Simulation summary

Formula; Symmetry; Case; experimental value; Method; Remark; Result
antifluorite Li2Se; Fm-3m, cubic; +0.8% uniaxial deformation along [001]; unstrained Li2Se (Fm-3m): volume = 18.05 Å³/atom (diffraction); GGA-PBEsol; -; volume 17.6 Å³ per atom
orthorhombic AlCu; Pmmn, orthorhombic; -; AlCu (C2/m): formation enthalpy = -9.8 kcal/mol (298 K); WC; doubtful: it includes the strain energy of another functional's geometry; formation energy -0.16 eV per atom
hexagonal MoP; P-6m2, hexagonal; -; volume = 14.35 Å³/atom (diffraction); WC; -; volume 14.2 Å³ per atom
w-AlN; -; +1.5% uniaxial deformation along [1-100]; unstrained AlN (P63mc): thermal conductivity = 285 W/(m K) (295 K), thermal conductivity = 170 W/(m K) (packaging material), thermal conductivity = 285 W/(m K) (300 K); GGA-PBEsol; -; "lowest optical phonon at the zone centre (negative if imaginary) 235.2 cm⁻¹; mean lattice thermal conductivity at 300 K 292.8 W/(m K); lattice thermal conductivity across the c axis at 300 K 304.1 W/(m K); lattice thermal conductivity along the c axis at 300 K 270.1 W/(m K); mean lattice thermal conductivity at 300 K with a single isotope of each element 293.1 W/(m K)"
rock-salt RbF; -; -; highest zone-centre phonon = 156 cm⁻¹ (far-infrared reflection); GGA-PBE; without LO-TO splitting; highest zone-center phonon 132 cm⁻¹
hcp Re; P6_3/mmc, hexagonal; (0001) biaxial strain, ε = +1.2%; -; revPBE; -; density of states within about 0.2 eV of the Fermi level 0.847 states/eV per atom
tetragonal KMgP; P4/nmm, tetragonal; -; -; DFT-LDA; -; volume 23.9 Å³ per atom
AlBPSb; P3m1; +1.6% uniaxial strain along [0001]; -; PBEsol on HSE06 bands+SOC; -; "electron mobility at 300 K (mean over directions) 671.9 cm²/(V s); electron mobility at 300 K (along the stress) 893.0 cm²/(V s); electron mobility at 300 K (across the stress, on average) 561.4 cm²/(V s); hole mobility at 300 K (mean over directions) 1174 cm²/(V s); hole mobility at 300 K (along the stress) 396.2 cm²/(V s); hole mobility at 300 K (across the stress, on average) 1563 cm²/(V s)"
rhombohedral NaNCO; R3m, rhombohedral; under 7.5 GPa; NaNCO (R3m) at ambient pressure: volume = 13.93 Å³/atom (diffraction); SCAN; -; volume 11.5 Å³ per atom
tetragonal LaIrSi3; I4mm, tetragonal; (001) biaxial strain, ε = +1%; -; GGA-PBEsol; -; phonon-limited resistivity at 300 K 26.4 μΩ cm
tetragonal Cs2SnBr4Cl2; I4/mmm, tetragonal; -; -; SCAN; doubtful: it includes the strain energy of another functional's geometry; energy of mixing from Cs2SnCl6 and Cs2SnBr6 in the Fm-3m structure 3.921 meV/atom
rhombohedral In3BN4; R-3m, rhombohedral; -; -; r²SCAN; -; volume 10.9 Å³ per atom
VWSi4; Cmmm; -; -; GGA-PBEsol; -; "lowest optical phonon at the zone centre (negative if imaginary) 178.4 cm⁻¹; electron-phonon coupling constant λ 0.178; electrons' mean free path at 300 K 13.38 nm"
cubic Mg4Ag4SbAs3; P-43m, cubic; -; -; DFT-LDA; doubtful: it includes the strain energy of another functional's geometry; formation energy -0.22 eV per atom
fcc Ir; -; +2.4% uniaxial deformation along [001]; unstrained Ir (Fm-3m): volume = 14.15 Å³/atom (diffraction); GFN1-xTB (tight binding); -; volume 15.4 Å³ per atom
rhombohedral Hf2CO; R-3m, rhombohedral; -; -; GGA-PBEsol; -; phonon-limited resistivity at 300 K 17.2 μΩ cm